Calculations on a copper-for-magnesium substitution in diopside (CaMgO6Si2) (1 in every 4 substituted) with PBE+D3 yield a net spin moment of the cell of 1 μB and a largest spin moment on one atom of 0.786 μB.

With DFT-LDA, we obtain for a two-dimensional crystal of rhombohedral cadmium chloride (CdCl2) (R-3m, #166) (1 monolayer) an electron affinity of 4.47 eV.

With DFT (PBE), we obtain for a manganese-for-scandium substitution in orthorhombic scandium zinc indium oxide (ScZnInO4) (Imma, #74) (1 in every 4 substituted) a substitution energy of 4.83 eV.

Calculations on InAlGa2O6 (R3) with DFT (PBE) yield an electron effective mass of 0.23 electron masses.

When unstrained SnO2 (cassiterite, P42/mnm) is measured, a = 4.73, c = 3.18 Å. Calculations on rutile SnO2 (P42/mnm) (under +3% of biaxial strain in the (001) plane) with DFT (PBE) yield a lattice constant a of 4.965 Å and a lattice constant c of 3.189 Å.

In experiments on Sr3PbO (Pm-3m), a = 5.15 Å (diffraction). With DFT (PBEsol), we obtain for antiperovskite Sr3PbO (Pm-3m) a lattice constant a of 5.115 Å.

Calculations on N substituting for O in rutile GeO2 (P42/mnm) (1 in 16) with DFT (PBEsol) yield a lattice constant a of 4.439 Å, a lattice constant c of 2.896 Å, a mean distance from the doped site to its 3 nearest neighbours of 1.916 Å and a change in volume per atom of 0.929 %.

Calculations on neutral hydrogen in an interstitial position in C15 Co2Sc (supercell of 24 atoms) with DFT (PBE) (remark: doubtful) yield a net spin moment of the cell of 14.88 μB.

Calculations on the (100) orthorhombic PdSi surface (8.4 Å thick film) with PW91 yield a work function of 4.84 eV.

Calculations on the (001) surface plane of orthorhombic silver arsenide (AgAs2) (Pnnm, #58) (6.8 Å thick film) with DFT (PBE) yield a density of states within about 0.2 eV of the Fermi level of 0.308 states/eV per atom.

With SevenNet-l3i5+D3(BJ) (machine-learned potential), we obtain for the (11-20) rhombohedral AsGaInP surface (R3m, #160) (8.3 Å thick film) a surface energy of 0.80 J/m².

With DFT (PBEsol), we obtain for a sheet of Cr4S3OBr4 a magnetic moment of 1.00 μB per atom.

With r2SCANh, we obtain for monoclinic GeO6Si2 (C2, #5) a calculated band gap of 5.99 eV.

In the lab, Na (Im-3m) shows a = 4.28 Å (bcc, 298 K) and a density of 0.971 g/cm³ (at STP). Calculations on body-centered cubic Na with DFT (PBEsol) yield a lattice constant a of 4.155 Å, a density of 1.065 g/cm³, a mean distance to the nearest neighbour of 3.598 Å and a mean distance from Na to its 8 nearest neighbours of 3.598 Å.

Calculations on CdZnCl4 (P2/m) with PBE+D3(BJ) yield a mean spacing of the layers of 5.848 Å.

Calculations on the (100) surface plane of monoclinic cobalt nickel silicide (CoNiSi2) (P21, #4) (4.5 Å thick film) with DFT (PBE) yield a mean distance to the nearest neighbour of 2.290 Å, a distance between the film's outermost nuclei of 2.821 Å and a shortest distance between two atoms of 2.271 Å.

Calculations on the (100) tetragonal Zr-Au compound Zr2Au surface (I4/mmm, #139) (6.6 Å thick film) with DFT (r2SCAN) yield a work function of 3.44 eV.

Experiment gives MgO (Fm-3m) a mean surface energy of 1 J/m² (298 K, in vacuum or inert gas). With SevenNet-l3i5+D3(BJ) (machine-learned potential), we obtain for the (110) rock-salt MgO surface (9.0 Å thick film) a surface energy of 2.62 J/m².

With DFT (PBE), we obtain for the (001) orthorhombic Co-Cu compound Co3Cu2 surface (Immm, #71) (6.3 Å thick film) a mean distance to the nearest neighbour of 2.457 Å, a distance between the film's outermost nuclei of 4.964 Å and a shortest distance between two atoms of 2.419 Å.

Calculations on the (010) surface of MgCd2S3 (Imm2) (6.1 Å film) with HSE06@PBE yield an ionization energy of 6.79 eV.

In the lab, bulk Al2Cu (Al2Cu type, I4/mcm) shows a band gap of 0 eV (a metal, no gap). With DFT (PBE), we obtain for the (100) monoclinic Al-Cu compound Al2Cu surface (C2/m, #12) (6.7 Å thick film) a calculated band gap of 0.00 eV.

Calculations on the (010) surface plane of orthorhombic cadmium mercury zinc telluride (CdHgZnTe3) (Imm2, #44) (9.2 Å thick film) with DFT (PBE) yield an ionization energy of 5.13 eV.

Calculations on tetragonal nickel aluminum gallium silicide (Ni12AlGaSi2) (I4/mmm, #139) with revTPSS yield a volume of 10.6 Å³ per atom.

With PET-OMAD-S (machine-learned potential), we obtain for the (010) orthorhombic BC5Li surface (Amm2, #38) (7.6 Å thick film) a surface energy of 3.58 J/m².